Task: estimate the HSE06 result for Y2NiSi in Amm2, no. 38.
Answer: theoretical VBM–CBM gap 0.0 eV

Task: estimate the evGW0@r2SCAN result for Ga5C3N in P63mc, no. 186.
Answer: theoretical VBM–CBM gap 1.4 eV

Task: estimate the evGW@r2SCAN result for KBaGaO3 in C2/m, no. 12.
Answer: theoretical VBM–CBM gap 5.0 eV

Task: estimate the CAM-B3LYP result for SrPb2O2Br2 in C2/m (on the lattice of SrPb2O2Cl2).
Answer: theoretical VBM–CBM gap 6.0 eV

Task: estimate the optPBE-vdW result for Cs2AgTaSe4 in Fddd (+1% uniaxial strain along [010]).
Answer: theoretical VBM–CBM gap 2.1 eV

Q: What does HSE06 give for SrCd3O4 in Pm-3m?
A: The theoretical VBM–CBM gap is 1.0 eV.

Task: estimate the r2SCAN0 result for Mg5S3SeTe in Imm2 (at 2 GPa).
Answer: theoretical VBM–CBM gap 3.6 eV

Q: What does HSE06 give for SrCaAu2Zn in Imm2, no. 44 (+1% uniaxial strain along [001])?
A: The theoretical VBM–CBM gap is 0.0 eV.

Q: What does HSE06 give for ZrTiO4 in Pc, no. 7?
A: The theoretical VBM–CBM gap is 4.6 eV.
Experimentally, ZrTiO4 (alloy, Pbcn) has a band gap of 3.65 eV (diffuse reflectance at room temperature).

Task: estimate the PBEsol result for LiAgGa2Se4 in I-42m, no. 121 (on the lattice of LiAgGa2S4).
Answer: theoretical VBM–CBM gap 1.2 eV
Experimentally, unstrained Li0.5Ag0.5GaSe2 (alloy, I-42d) has a band gap of 2.2 eV.

Q: What does HSE06 give for CuNiCrS4 in I222, no. 23?
A: The theoretical VBM–CBM gap is 0.0 eV.

Q: What does r2SCAN give for BaIn2O4 in Fd-3m, no. 227 (at 6 GPa)?
A: The theoretical VBM–CBM gap is 2.3 eV.
As measured, BaIn2O4 (monoclinic, P21/c) at ambient pressure has a band gap of 2.8 eV (powder, diffuse reflectance).

Task: estimate the HSE06 result for Ru5Cu3 in P-6m2, no. 187.
Answer: theoretical VBM–CBM gap 0.0 eV

Task: estimate the HSE06 result for Mg2Ge2PAs3 in C2, no. 5.
Answer: theoretical VBM–CBM gap 1.8 eV

Q: What does HSEsol give for Al3Ga2P3Se3 in Pmm2, no. 25?
A: The theoretical VBM–CBM gap is 1.7 eV.

Q: What does HSEsol give for Rb2CdF4 in I4/mmm, no. 139?
A: The theoretical VBM–CBM gap is 5.8 eV.